Computed values

Task: estimate the r2SCAN result for L12 Fe3Ge.
Answer: volume 12.3 Å³ per atom
Experiment gives Fe3Ge (P63/mmc) a volume of 12.21 Å³/atom (diffraction).

Task: estimate the r2SCAN result for CaTiSe2 (R-3m).
Answer: volume 22.5 Å³ per atom